DFT-r2SCAN run on orthorhombic Pt3Zn in Cmmm finished: atomic volume = 14.8 Å3/atom [experimental value: Pt3Zn (Pm-3m): volume 14.75 Å³/atom (diffraction)]
DFT-r2SCAN run on BiF3 in Pnma finished: atomic volume = 13.3 Å3/atom [experimental value: BiF3 (Fm-3m): volume 12.10 Å³/atom (295 K, diffraction)]
DFT-r2SCAN run on tetragonal ZrCr2Al4 in I4/mmm finished: atomic volume = 15.9 Å3/atom
DFT-r2SCAN run on hexagonal CaAuIn in P63/mmc finished: atomic volume = 23.7 Å3/atom [experimental value: CaAuIn (Pnma): volume 23.72 Å³/atom (diffraction)]
r2SCAN+rVV10 run on monoclinic K2ThSnTe4 in P2/m finished: atomic volume = 37.0 Å3/atom
r2SCAN+U run on monoclinic CaMnTi(PO4)3 in Cc finished: atomic volume = 12.8 Å3/atom
DFT-r2SCAN run on La3Rh4Ge4 in I-43m finished: atomic volume = 20.6 Å3/atom
r2SCAN+U run on orthorhombic MnAm2SbO7 in Imma finished: atomic volume = 12.9 Å3/atom
r2SCAN+U run on monoclinic Ba5Co4MnO14 in P21 finished: atomic volume = 13.8 Å3/atom
DFT-r2SCAN run on FeRuIr4 in Cmc21 finished: atomic volume = 13.8 Å3/atom
r2SCAN+rVV10 run on triclinic Ca(OH)I·4H2O in P-1 finished: atomic volume = 10.2 Å3/atom
DFT-r2SCAN run on hexagonal DyCo(CN)6 in P63/mmc finished: atomic volume = 22.1 Å3/atom